Computed values

DFT (r2SCAN) predicts that NbO2F (Cm) has a cell volume per atom of 16.4 Å3/atom.
DFT (r2SCAN) predicts that Ca2MgPN (Pmm2) has a cell volume per atom of 18.7 Å3/atom.
DFT (r2SCAN) predicts that ThLaB2N2 (Amm2) has a cell volume per atom of 13.8 Å3/atom.
DFT (PBEsol) predicts that FrHBr2 (C2/m) has a cell volume per atom of 32.7 Å3/atom.
DFT (PBEsol) predicts that Sn4PbBa (P6/mmm) has a cell volume per atom of 29.6 Å3/atom.
DFT (r2SCAN) gives PdSr2H4 (Pnma) a cell volume per atom of 14.5 Å3/atom.
r²SCAN+rVV10 predicts that KNaLi12S7 (P-6) has a cell volume per atom of 15.6 Å3/atom.
r²SCAN+rVV10 gives H2O (Cmcm) a cell volume per atom of 6.9 Å3/atom. When H2O (R-3) is measured, the volume is 8.45 Å³/atom (diffraction).
DFT (r2SCAN) predicts that matlockite-type BaIF (P4/nmm) has a cell volume per atom of 29.3 Å3/atom. When it is measured, the volume is 28.74 Å³/atom (diffraction).
DFT (r2SCAN) predicts that Nb4TaHf (P-3m1) has a cell volume per atom of 18.6 Å3/atom.
DFT (r2SCAN) predicts that delta′-Al3Li (Pm-3m) has a cell volume per atom of 16.0 Å3/atom.
DFT (r2SCAN) predicts that OsTaBaP2 (I-4m2) has a cell volume per atom of 21.0 Å3/atom.
DFT (r2SCAN) gives Zn4ThY3 (Im-3m) a cell volume per atom of 23.1 Å3/atom.
r²SCAN+rVV10 gives K2RhCl5·H2O (Pnma) a cell volume per atom of 19.9 Å3/atom.
r²SCAN+rVV10 gives BaZnSb2 (I4/mmm) a cell volume per atom of 29.7 Å3/atom.
r²SCAN+rVV10 predicts that Li2Ge3ON4 (Cm) has a cell volume per atom of 10.8 Å3/atom.
DFT (r2SCAN) gives IrKO3 (Cmcm) a cell volume per atom of 12.9 Å3/atom.
DFT (r2SCAN) predicts that LaMgZn (P-62m) has a cell volume per atom of 25.2 Å3/atom.
DFT (r2SCAN) gives Rb3RhH6 (P-3m1) a cell volume per atom of 22.5 Å3/atom.
r²SCAN+rVV10 predicts that RbTh2Se6 (Immm) has a cell volume per atom of 29.4 Å3/atom.
HSE06+D3 predicts that NaH2SI (Pmma) has a cell volume per atom of 22.5 Å3/atom.
DFT (PBEsol) predicts that SrCu2Zn (R-3m) has a cell volume per atom of 20.1 Å3/atom.
DFT (r2SCAN) gives Re2Cd2O9 (P1) a cell volume per atom of 15.2 Å3/atom.
r²SCAN+rVV10 gives Na5SbF4 (P-3m1) a cell volume per atom of 14.7 Å3/atom.
hybrid DFT (HSE06) gives Sc(CN2)F (C2/c) a cell volume per atom of 13.9 Å3/atom.
r²SCAN+rVV10 predicts that NbKOBr4 (C2) has a cell volume per atom of 27.1 Å3/atom.
DFT (r2SCAN) gives BiPb2 (I4/mmm) a cell volume per atom of 31.4 Å3/atom.
r²SCAN+rVV10 gives Ta2Hg3O2F8 (C2/m) a cell volume per atom of 19.4 Å3/atom.
DFT (r2SCAN) predicts that YbRu2As2 (I4/mmm) has a cell volume per atom of 17.6 Å3/atom.
DFT (r2SCAN) predicts that Ti2H5 (R-3m) has a cell volume per atom of 6.2 Å3/atom.
DFT (r2SCAN) gives ScMgZr2 (P3m1) a cell volume per atom of 23.8 Å3/atom.
DFT (r2SCAN) predicts that Co4MgGe6 (I-42m) has a cell volume per atom of 14.6 Å3/atom.